[DD-RSH-CAM with spin-orbit coupling] K4PbO4 (P-1, No. 2): calculated band-gap energy = 5.28 eV
[r²SCAN+U+rVV10] Co3MoTeO8 (P21212): incompressibility = 85 GPa
[r²SCAN+U] Cu3ScO6 (Cmmm, No. 65): stabilisation energy of spiral magnetic order with respect to the lowest-energy collinear order = 0.0 meV per magnetic atom, relative reduction in the energy cost of a spin twist due to competing magnetic couplings = 85 %, spin-spiral turn angle between the closest neighbors that turn, measured from collinear alignment = 0.00 °, spin-spiral rotation angle per unit length = 0 ° per nm
[DFT (r2SCAN)] Mn3CoIr24 (R-3m, No. 166): average volume per atom = 14.0 Å3/atom
[r²SCAN+U, under hydrostatic pressure] YNiO2 (C2/m, No. 12): hydrostatic bulk modulus = 121 GPa
[r²SCAN+U+rVV10] FePdSbO5 (P2/m, No. 10): crystal density = 6.69 g/cm3, formation energy with respect to competing phases = 60 meV/atom
[DFT (r2SCAN)] BaAu3GaS4 (P-1, No. 2): crystal density = 6.57 g/cm3, formation energy with respect to competing phases = 51 meV/atom, cohesive energy = 3.83 eV/atom
[r²SCAN+U] Mn2MoO6 (C2/c, No. 15): crystal density = 4.54 g/cm3, formation energy with respect to competing phases = 76 meV/atom
[DFT (r2SCAN)] ScHf2N (P2/m, No. 10): crystal density = 10.19 g/cm3, formation energy with respect to competing phases = 11 meV/atom, cohesive energy = 6.47 eV/atom, density of states at the Fermi energy = 0.36 per eV per atom
[DFT (r2SCAN)] Mn3Zn2Ge5 (Cmcm, No. 63): magnetic moment = 0.00 μB per atom
[DFT (r2SCAN)] FeTe2 (Pa-3) (remark: the magnetic order is undecided): largest atomic magnetic moment = 3.20 μ_B, magnetization = 0.00 T, absolute value of the spin polarization at E_F = 0.00 %
[DFT (r2SCAN)] Ca3TbAlTi3O12(1 1 -3) surface (Pc, No. 7): surface formation energy = 1.42 J/m2
[DFT-PBEsol] Hf3TaRh (I4mm, No. 107): average volume per atom = 18.7 Å3/atom
[r²SCAN+rVV10] CuIn2GeO6 (Pnma): average volume per atom = 11.4 Å3/atom
[r²SCAN+U] CuCd4O5 (C2/m, No. 12): incompressibility = 139 GPa
[DFT (r2SCAN)] rock-salt barium monoselenide: average volume per atom = 36.7 Å3/atom [expt.: volume = 35.94 Å³/atom (diffraction)]